DFT results

ScAlO3 (R32, no. 155), Zn-on-Al substitution (Zn_Al), 1 in 8 | PBE0 | calculated widest gap in the density of states around EF 5.744 eV | calculated energy of the lowest unoccupied state relative to the highest occupied state 0.000 eV | total spin magnetic moment of the cell 1 μ_B | maximum site-projected spin moment 0.165 μ_B
ordered AlAs0.5P0.5 (P3m1, no. 156) | GGA-PBE | calculated widest gap in the density of states around EF 1.232 eV | calculated energy of the lowest unoccupied state relative to the highest occupied state 1.232 eV
Mg3S2Se (P-3m1, no. 164), As-on-Se substitution (As_Se), 1 in 4 | HSE | calculated widest gap in the density of states around EF 1.841 eV | calculated energy of the lowest unoccupied state relative to the highest occupied state 0.000 eV
SnSSe (P3m1, no. 156), Cl-on-Se substitution (Cl_Se), under -1.2% of biaxial strain in the (0001) plane, 1 in 9 | DFT-LDA | calculated widest gap in the density of states around EF 0.599 eV | calculated energy of the lowest unoccupied state relative to the highest occupied state 0.000 eV; vs experiment: SnSSe (alloy, P-3m1): band gap 1.59 eV (nanostructure, diffuse reflectance)
Al5InGa2P6As2 (P1, no. 1), neutral As-on-P antisite defect (As_P) (site 6 of 6), 32-atom cell | HSE06@PBE | calculated widest gap in the density of states around EF 2.233 eV | calculated energy of the lowest unoccupied state relative to the highest occupied state 2.233 eV
GaNbO4 (Pmc21), neutral O vacancy (site 2 of 4), 24-atom cell | DFT-LDA | calculated widest gap in the density of states around EF 1.020 eV | calculated energy of the lowest unoccupied state relative to the highest occupied state 0.695 eV
HfZrSi2O8 (I-4, no. 82), neutral Si-site vacancy (V_Si) (site 2 of 2), 60-atom cell | HSE | calculated widest gap in the density of states around EF 3.128 eV | calculated energy of the lowest unoccupied state relative to the highest occupied state 2.544 eV | total spin magnetic moment of the cell 4 μ_B | maximum site-projected spin moment 0.758 μ_B
PdBr2 (C2/c), Te substituting for Br, 6.25% Te | r2SCAN+rVV10 | calculated widest gap in the density of states around EF 0.260 eV | calculated energy of the lowest unoccupied state relative to the highest occupied state 0.000 eV
omeiite (OsAs2) | revTPSS | calculated widest gap in the density of states around EF 0.665 eV | calculated energy of the lowest unoccupied state relative to the highest occupied state 0.665 eV; vs experiment: optical gap 0.9 eV (298 K, approximate, diffuse reflectance)
Hf3Zr3N4O6 (Cm) | GGA-PBE | calculated widest gap in the density of states around EF 2.831 eV | calculated energy of the lowest unoccupied state relative to the highest occupied state 2.831 eV
MgZn2O3 (Cm, no. 8) | r2SCAN+rVV10 | calculated widest gap in the density of states around EF 1.897 eV | calculated energy of the lowest unoccupied state relative to the highest occupied state 1.897 eV; vs experiment: MgZn2O3 (alloy, P63mc): band gap 3.99 eV (film, optical transmission)
ZnSe2O5 (Pbcn, no. 60), N-on-O substitution (N_O) (site 1 of 3), 1 in 20 | HSEsol | calculated widest gap in the density of states around EF 2.806 eV | calculated energy of the lowest unoccupied state relative to the highest occupied state 1.205 eV | total spin magnetic moment of the cell 1 μ_B | maximum site-projected spin moment 0.469 μ_B